PET-OMAD-S (machine-learned potential) gives Sc2HfCu in P4/mmm a polycrystalline shear modulus in the Voigt-Reuss-Hill approximation of 39.88 GPa, a modulus of elasticity (Hill average) of 102.3 GPa, an elastic stiffness constant C11 of 124.6 GPa, an elastic stiffness constant C12 of 46.44 GPa, an elastic stiffness constant C13 of 63.11 GPa and an elastic stiffness constant C33 of 113.9 GPa.

PBEsol predicts that the (100) InBa2O3F surface in P4/nmm, #129 (film thickness 6.2 Å) has an EA of 2.63 eV.

PBEsol gives a germanium-for-bismuth substitution (Ge_Bi) (site 2 of 2) in Bi2IrLiO6 in R3, #146 (1 in every 6 substituted) a density of states within about 0.4 eV of the Fermi energy of 0.411 states/eV per atom.

DSH predicts that Ta2Ca2O7 in Fd-3m, #227 has a theoretical widest gap in the density of states around E_F of 4.816 eV and a theoretical energy gap between occupied and unoccupied states of 4.816 eV.

MACE-MPA-0 (machine-learned potential) gives a neutral vacant iron site (Va_Fe) in cubic Laves phase Fe2Zr (supercell of 24 atoms, under iron-rich conditions) an E_form of 2.54 eV.

EV93 predicts that the (010) Ti3Hf2Ge4 surface in P21/c, #14 (film thickness 10.3 Å) has an E_vac − E_F of 3.00 eV.

PBEsol gives the (100) Na3H2I surface in Immm, #71 (film thickness 8.6 Å) a surface energy γ of 0.28 J m-2.

AM05 gives the (110) Au4Mn3 surface in I4/mmm, #139 (film thickness 11.7 Å) (remark: not the ground state) a density of states within about 0.2 eV of the Fermi energy of 0.619 states/eV per atom, an electron spin polarization in an energy window around E_F of -44.87 % and a largest local magnetic moment (spin contribution) of 4.156 μ_B.

r²SCAN gives Zn substituting for Al (site 1 of 2) in Al in P4132 (1 in 40) a lattice parameter a of 6.892 angstrom, an average bond length at the dopant site (12 nearest neighbors) of 2.798 angstrom and a per-atom volume change ΔV/V_0 of -0.410 %.

r²SCAN gives a (10-10)-oriented film of Zn3Ni2IrLa3 (~12 Å thick, indexed on the ordered crystal's axes) an E_vac − E_F of 2.62 eV.

PET-MAD-S 1.6 (machine-learned potential) gives the (010) ordered Mg0.25Cd0.75Te surface in Cm, #8 (film thickness 6.9 Å) a surface energy γ of 0.30 J m-2.

PBEsol gives the (100) surface of UOS in P4/nmm (5.6 Å film) a mean nearest-neighbor separation of 2.379 angstrom, a film thickness t from the outermost nuclear positions of 5.288 angstrom and a shortest interatomic contact of 2.108 angstrom.

LDA gives the (100) NiRh surface in I41/amd, #141 (film thickness 9.0 Å) (remark: doubtful: it includes the strain energy of another functional's geometry) a surface energy γ of 2.96 J m-2.

r2SCAN+rVV10 gives Zn substituting for Sn (site 1 of 2) in Mn2FeSn3 in Cmmm (1 in 18) (remark: doubtful: it includes the strain energy of another functional's geometry) a ΔE_sub of 0.64 eV.

r2SCAN+SOC gives a neutral indium-on-scandium antisite (In_Sc) in In3Pd2Sc3 in P-62m, #189 (supercell size: 24 atoms, reference: pure elements) an E_form of 1.47 eV.

HISS gives the (100) Zn2MgSe2Te surface in Imm2, #44 (film thickness 4.1 Å) an EA of 2.86 eV.

r2SCAN+D3(BJ) predicts that a 2D slab of NbSe2IBr in P-1, #2 (1L) has a mean nearest-neighbor separation of 2.585 angstrom, a z_max − z_min of the atomic positions of 4.366 angstrom, a lattice parameter a of 6.777 angstrom and a cell length b of 6.947 angstrom.

LDA predicts that a (100)-oriented film of In3MgBa (around 7 angstroms thick, outermost indium swapped out for aluminum) has a density of states within about 0.2 eV of the Fermi energy of 0.678 states/eV per atom.

r²SCAN gives the (100) PdRh3 surface in I4/mmm, #139 (film thickness 3.8 Å) a mean nearest-neighbor separation of 2.595 angstrom, a film thickness t from the outermost nuclear positions of 2.288 angstrom and a shortest interatomic contact of 2.570 angstrom.

r²SCAN predicts that a neutral Hf-on-Fe antisite in Hf2FePtSb2 in I-42d (24-atom cell) has an avg. 1NN radial relaxation around the defect (+ outward, − inward) of 0.134 angstrom and a displacement d_max of the most displaced host atom of 0.166 angstrom.

HISS predicts that a 2D slab of CoNbTe2 in Cmce, #64 (1L) has a theoretical VBM–CBM gap of 0.00 eV.

PBEsol gives a zirconium-for-titanium substitution (Zr_Ti) (next to 8 Ti and 4 Zn) in ZnAuTi4 in P4/mmm, #123 (1 in every 16 substituted) a ΔE_sub of 0.11 eV.

PET-OMat-S (machine-learned potential) gives ordered Sc2P0.5As0.5Bi in Imma, #74 a formation energy per atom of -0.97 eV/atom.

MACE-MPA-0 (machine-learned potential) predicts that Y2Pd5SiGe in P4mm has a K_0 of 119 GPa.

DD-r2SCANH predicts that a neutral vacant zirconium site (Va_Zr) in ordered Zr0.5Ti0.5O2 in I41md, #109 (36-atom supercell) has a theoretical widest gap in the density of states around E_F of 2.111 eV, a theoretical energy gap between occupied and unoccupied states of 0.000 eV, a total spin magnetic moment of the cell of 4 μ_B and a largest local magnetic moment (spin contribution) of 1.067 μ_B. As measured, undoped Zr0.5Ti0.5O2 (alloy, Pbcn) has a band gap of 3.65 eV (diffuse reflectance at room temperature).

HISS predicts that the (100) surface of Sr2ZnPAs in P21/m (7.0 Å film) has a theoretical VBM–CBM gap of 1.33 eV.

LDA predicts that the (001) BiZr surface in P4/nmm, #129 (film thickness 18.8 Å) has an E_vac − E_F of 4.62 eV.

optB88-vdW predicts that a lead-for-germanium substitution (Pb_Ge) in IrTiGe in P-62c, #190 (1 in every 12 substituted) (remark: doubtful: it includes the strain energy of another functional's geometry) has a ΔE_sub of 1.98 eV.

PBEsol predicts that the (010) Ir3Ti4 surface in P-1, #2 (film thickness 11.5 Å) has an E_vac − E_F of 4.17 eV.

PBEsol gives the (100) surface of Mg2PtPd3 in Cmmm (6.0 Å film) an E_vac − E_F of 4.63 eV.

HSE06 gives RuFeP2 in Pmc21 (remark: doubtful) a mean atomic volume of 12.1 Å3/atom.

r²SCAN predicts that a neutral vacant hydrogen site (Va_H) in CsH in P63/mmc, #194 (36-atom supercell) has an avg. 1NN radial relaxation around the defect (+ outward, − inward) of 0.107 angstrom and a displacement d_max of the most displaced host atom of 0.108 angstrom.